First-principles data

Sc3Ti5N8 (space group No. 166), substitutional O on the N site (O_N) (next to 3 Sc and 3 Ti), 12.5% O / PBEsol+DMFT / largest persistent d-electron local moment in the paramagnet 0.114 μ_B / largest instantaneous d-shell magnetic moment 1.418 μ_B
CuBSe2 (space group No. 33), (010) facet, 3.7 Å film / DFT-HSE06 / calculated Eg^dir 2.178 eV
HfTiSe4 (space group No. 10) / N12 / electronic density of states near the Fermi level (within about 0.4 eV) 0.303 states/eV per atom
Co2Hf3Si4 (space group No. 12), (110) facet, 14.2 Å film / v2-sregTM / calculated bandgap 0.00 eV
Mg3La2Zn3 (space group No. 160), (11-20) facet, 12.5 Å film / DFT-r2SCAN / electronic density of states near the Fermi level (within about 0.2 eV) 0.581 states/eV per atom
CdSe (space group P42/mnm), (001) surface, 10.8 Å film / DFT-r2SCAN / calculated Eg^dir 1.652 eV; vs experimental value: bulk CdSe (α, P63mc): band gap 1.74 eV (298 K)
In6Te4SeS3 (space group No. 1) / DFT-r2SCAN / volume 27.2 Å^3/atom
Sc4BiS2 (space group No. 11), substitutional As on the Bi site (As_Bi), 1 in 4 / DFT-r2SCAN / electronic density of states near the Fermi level (within about 0.4 eV) 0.546 states/eV per atom
Ru2Cu3Al5 (space group No. 12) / DFT-r2SCAN / calculated density 6.273 g/cm3 / mean NN distance 2.476 Å / cell parameter a 11.45 Å / lattice parameter b 4.048 Å / c-axis lattice parameter 7.136 Å / angle between the a and c axes of the conventional cell 122.4 deg
Ag4Al3 (space group No. 8), (010) facet, 5.9 Å film / r2SCAN+D3(BJ) / surface energy σ 1.31 J/m²
CuGa2AsTe2 (space group No. 119), (100) facet, 8.3 Å film / DFT-HSE06 / calculated Eg^dir 0.701 eV
WMoCrC3 (space group No. 156), (11-20) facet, 7.1 Å film / DFT-PBEsol / electronic density of states near the Fermi level (within about 0.2 eV) 0.489 states/eV per atom
Mg3Pt3Al2 (space group No. 193), substitutional Sn on the Al site (Sn_Al), 1 in 8 / DFT-r2SCAN / electronic density of states near the Fermi level (within about 0.4 eV) 0.316 states/eV per atom
SrHgO2 (space group R-3m) / DFT-PBEsol / volume 20.1 Å^3/atom; vs experimental value: SrHgO2 (P3221): volume 20.14 Å³/atom (diffraction)
Sn2Si5C2Ge5 (space group No. 1) / DFT-HSE06 / electronic density of states near the Fermi level (within about 0.4 eV) 0.086 states/eV per atom
La2RuPt3P4 (space group No. 115), neutral La-site vacancy (V_La), 30-atom cell, from the pure elements / PET-OMAD-S (machine-learned potential) / formation enthalpy 3.99 eV
quadruple perovskite SrFe4Cu3O12 (space group No. 204) / DFT-r2SCAN (remark: doubtful) / cell parameter a 7.280 Å; vs experimental value: a = 7.349 Å (cubic AA'3B4O12-type perovskite)
ScAg3Al2 (space group No. 194), neutral antisite Al on the Sc sublattice (Al_Sc), 36-atom cell / DFT-r2SCAN / average outward breathing displacement of the defect's nearest neighbours -0.028 Å / maximum host-atom displacement 0.130 Å
Li2BaCd2Ge2 (space group No. 166), substitutional In on the Ge site (In_Ge), 1 in 8 / PET-OMAD-S (machine-learned potential) / energy of substitution 0.61 eV
Ba2Nb5O9 (space group No. 123), substitutional La on the Ba site (La_Ba), 1 in 4 / DFT-r2SCAN / cell parameter a 4.184 Å / c-axis lattice parameter 12.13 Å / average of the 12 shortest interatomic distances from the doping site 2.857 Å / volumetric strain based on volume per atom -0.719 %
AcHO2 (space group No. 11), (100) facet, 4.3 Å film / DFT-HSE06 / calculated bandgap 4.20 eV
HfTi5N4O6 (space group No. 8), substitutional vanadium on the Ti site (site 2 of 5), 1 in 15 / DFT-PBEsol / calculated highest occupied to lowest unoccupied eigenvalue gap 0.137 eV
2H delafossite copper(I) aluminate, substitutional Co on the Cu site (Co_Cu), 1 in 8 / DFT-r2SCAN (remark: doubtful: the run may have ended in a false, metastable or unconverged electronic or spin state) / energy of substitution 0.84 eV
Pd2AgZn (space group No. 225), neutral Zn-site vacancy (V_Zn), 32-atom cell, from the pure elements / r2SCAN+SOC / formation enthalpy 2.35 eV
Ca2Ru4B2Sn3Si (space group I4mm) / PET-OMat-S (machine-learned potential) / bulk modulus B0 111 GPa
Nb2CSSe (space group P3m1), sheet, 3 layers / DFT (LDA) / electronic density of states near the Fermi level (within about 0.2 eV) 0.236 states/eV per atom
AuAg4 (space group I4/mmm), (101) surface, 8.5 Å film / MS-B86bl / electronic density of states near the Fermi level (within about 0.2 eV) 0.304 states/eV per atom
Sc17TiC12 (space group No. 5) / DFT-HSE06 / electronic density of states near the Fermi level (within about 0.4 eV) 0.527 states/eV per atom
ZrTaNb6 (space group No. 38) / DFT-r2SCAN / volume 18.6 Å^3/atom
Na6TeSeH2 (space group Fm-3m) / MACE-MPA-0 (machine-learned potential) / volume 20.2 Å^3/atom
Ru2PtAl3 (space group No. 65), neutral Al-site vacancy (V_Al) (14-fold site), 24-atom cell / SOGGA / electronic density of states near the Fermi level (within about 0.4 eV) 0.655 states/eV per atom
TiWN2 (space group No. 156), (11-20) facet, 6.1 Å film / DFT-r2SCAN / electronic density of states near the Fermi level (within about 0.2 eV) 0.474 states/eV per atom